Simulation summary

At the MS0 level, neutral Hf_Ti in HfTiNi4 (space group F-43m, cubic) (supercell of 24 atoms) shows a near-Fermi-level density of states (DOS, window half-width ≈ 0.4 eV) of 0.865 states/eV per atom.
At the SCAN+rVV10 level, Rh3Sn4 (100) (space group C2/m, monoclinic) (film 12.5 angstroms in thickness) shows a near-Fermi-level density of states (DOS, window half-width ≈ 0.2 eV) of 0.448 states/eV per atom.
According to PBEsol, I_Te in ZrOTe (space group P4/nmm, tetragonal) (on 1 of 8 sublattice sites) (remark: doubtful: it includes the strain energy of another functional's geometry) has a ΔE_sub of -0.11 eV.
According to PBEsol, Pd3In (space group Pm-3m, cubic) has a lattice constant a of 3.970 Å.
At the LDA level, Ta2V3Mo (space group R-3m, rhombohedral) (remark: doubtful: the average over energy may be far from the value at the Fermi level itself, and can even change the other way) shows a near-Fermi-level density of states (DOS, window half-width ≈ 0.4 eV) of 0.777 states/eV per atom.
At the r2SCAN level, a (100)-oriented film of AgIn (around 13 Å in thickness, indices relative to the ordered structure's axes, outermost In exchanged for Al) shows a calculated band gap of 0.00 eV.
According to HSE06, MgCd3Hg3S7 (space group Cm) has a calculated largest gap near EF of 1.438 eV and a calculated energy of the lowest unoccupied state relative to the highest occupied state of 1.438 eV.
According to r2SCAN, Zr_Pt in L12 TiPt3 (space group Pm-3m, cubic) (3.7% Zr substitution) has a lattice constant a of 3.936 Å, a mean dopant-site bond length (CN = 12) of 2.826 Å and a per-atom volume change ΔV/V0 of 1.183 %.
According to PBEsol+DMFT, the (10-10) surface of Ag2CrO2 (space group P-3m1) (7.6 Å film) has a largest persistent d-electron local moment in the paramagnet of 2.899 μB and a largest instantaneous d-shell magnetic moment of 3.049 μB.
At the RS-DDH level, Pb_Pt in 1T-platinum disulphide (on 1 of 9 sublattice sites) shows a calculated largest gap near EF of 1.161 eV and a calculated energy of the lowest unoccupied state relative to the highest occupied state of 1.161 eV. Experimentally, undoped PtS2 (P-3m1) has a band gap of 0.95 eV (layer-type structure).
According to PBEsol, the (101) surface plane of americium(III) oxychloride (AmOCl) (space group P4/nmm, tetragonal) (film 6.8 angstroms in thickness) has a highest spin moment of any atom of 5.311 μB.
According to AM05, Al substituting for B (site 3 of 4) in FeCo2NiB4 (space group Pm) (1 in 16) has a near-Fermi-level density of states (DOS, window half-width ≈ 0.4 eV) of 0.396 states/eV per atom.
According to PBEsol, a (100)-oriented film of Ta2WB2 (around 12 Å in thickness, indices relative to the ordered structure's axes, outermost Ta exchanged for Mo) has a work function φ of 4.63 eV.
According to TM, wolframite-type magnesium molybdate (001) (film 7.3 angstroms in thickness) has an electron affinity (EA) of 4.45 eV.
At the PBEsol level, the (010) surface of In3Al2As4Sb (space group Imm2) (8.5 Å film) shows a surface energy per unit area of 0.60 J/m2.
According to HSE06, Ge_P (site 3 of 10) in SrSi7P10 (space group P1, triclinic) (on 1 of 20 sublattice sites) has a calculated largest gap near EF of 0.735 eV, a calculated energy of the lowest unoccupied state relative to the highest occupied state of 0.735 eV, a total magnetic moment per cell of 1 μB and a highest spin moment of any atom of 0.251 μB.
At the rMGGAC level, a nanosheet of SbSe2 (space group C2/m, monoclinic) (1 ML) shows an ionisation energy of 5.45 eV.
According to r2SCAN, neutral Va_In in ZnInNO (space group Pca21, orthorhombic) (supercell of 32 atoms) has a total magnetic moment per cell of 3 μB and a highest spin moment of any atom of 0.708 μB.
According to PET-OMat-S (machine-learned potential), Sc_Nb (5-fold site) in Ba2Nb5O9 (space group P4/mmm, tetragonal) (on 1 of 10 sublattice sites) has a ΔE_sub of -2.42 eV.
According to r2SCAN, Sn_In in HfZrInAl (space group P4mm, tetragonal) (on 1 of 8 sublattice sites) has a near-Fermi-level density of states (DOS, window half-width ≈ 0.4 eV) of 0.602 states/eV per atom.
According to r²SCAN+rVV10, gamma-zirconium monohydride (101) (film 10.8 angstroms in thickness) (remark: doubtful: it includes the strain energy of another functional's geometry) has a surface energy per unit area of 1.82 J/m2.
According to LDA, Sc2BiO (001) (space group P4/nmm, tetragonal) (film 8.3 angstroms in thickness) has a near-Fermi-level density of states (DOS, window half-width ≈ 0.2 eV) of 0.786 states/eV per atom.
At the DSH level, Na_In in indium gallium zinc oxide (InGaZnO4) (space group R3m, rhombohedral) (on 1 of 7 sublattice sites) shows a calculated largest gap near EF of 2.362 eV, a calculated energy of the lowest unoccupied state relative to the highest occupied state of 1.154 eV, a total magnetic moment per cell of 2 μB and a highest spin moment of any atom of 0.574 μB. Experimentally, undoped InGaZnO4 (R-3m) has a band gap of 3.27 eV (powder, optical gap).
According to LDA, Hg7Se2Te5 (space group Cm, monoclinic) has a ΔEf of -0.16 eV per atom.
At the PET-OMat-S (machine-learned potential) level, the (11-20) surface of LuSF (space group R-3m) (5.8 Å film) shows a surface energy per unit area of 0.84 J/m2.
According to r²SCAN+SOC, MgPdAuZn5 (space group C2/m, monoclinic) (remark: doubtful: it includes the strain energy of another functional's geometry) has a ΔEf of -0.27 eV per atom.
At the r2SCAN level, neutral Va_Zn (site 2 of 3) in Zn3Al2O6 (space group R3m, rhombohedral) (pure-element reservoirs, 44-atom supercell) shows a formation enthalpy of 5.89 eV.
At the HSE06 level, Cs2NaTiCl6 (110) (space group Fm-3m, cubic) (film 10.9 angstroms in thickness) shows an electron affinity (EA) of 3.58 eV.
At the r²SCAN+rVV10 level, Co_Fe in K3NaFe2O8 (space group P-3m1, trigonal) (on 1 of 6 sublattice sites) (remark: doubtful: the run may have ended in a false, metastable or unconverged electronic or spin state) shows a total magnetic moment per cell of 13 μB and a highest spin moment of any atom of 1.708 μB.
At the PBEsol level, the (100) surface of Sr2NiO3Cl (space group P4/nmm) (5.7 Å film) shows a near-Fermi-level density of states (DOS, window half-width ≈ 0.2 eV) of 0.257 states/eV per atom, a spin polarisation near the Fermi level of -15.64 % and a highest spin moment of any atom of 0.901 μB.
According to PBEsol, Co substituting for S (site 2 of 2) in S (space group P32) (1 in 27) has a total magnetic moment per cell of 3 μB and a highest spin moment of any atom of 2.116 μB.
At the HSE06 level, Nb_Zr in HfZrSbAs (space group P63mc, hexagonal) (on 1 of 8 sublattice sites) shows a ΔE_sub of 1.56 eV.